Crystal	Space group	Case	lab value	Method	Remark	Result
orthorhombic Ta₃GaN	Cmcm, #63	-	-	r2SCAN meta-GGA	-	calculated band gap 0.00 eV
orthorhombic Mo₄Cr₃	Cmmm, #65	-	-	DFT-LDA	-	density of states within about 0.4 eV of the Fermi level 0.995 states/eV per atom
ThTi2O6	C2/m	-	a = 9.822, b = 3.824, c = 7.036 Å (on the paper's own axes), density = 6.08 g/cm³ (β, brannerite, single crystal, from lattice constants, X-ray)	r2SCAN meta-GGA	-	lattice constant a 9.852 Å; lattice constant b 3.823 Å; lattice constant c 7.049 Å; density 6.065 g/cm³; mean distance to the nearest neighbour 1.937 Å; β of the conventional cell 119.1 °
tetragonal ordered Sr₀.₅Ca₀.₅Mg₄Ge₃	I4/mmm, #139	-	-	MACE-MPA-0 (machine-learned potential)	-	formation energy -0.37 eV per atom
tetragonal ScTi₄Ir₅	P4/mmm, #123	-	-	HSE06 hybrid DFT	doubtful: it includes the strain energy of another functional's geometry	formation energy -1.05 eV per atom
AgSnSiSe4	C2	-	-	HSE06 hybrid DFT	-	calculated band gap 0.00 eV
Sc4InGaN6	Pmm2	neutral N vacancy (site 5 of 6), 24-atom cell, from the pure elements	-	DFT (PBEsol)	-	formation energy 2.94 eV
monoclinic Rb₂ZrCl₂I₄(001) slab	C2/m, #12	slab thickness = 19.2 Å	-	sX-LDA	doubtful: it includes the strain energy of another functional's geometry	surface energy 0.09 J/m²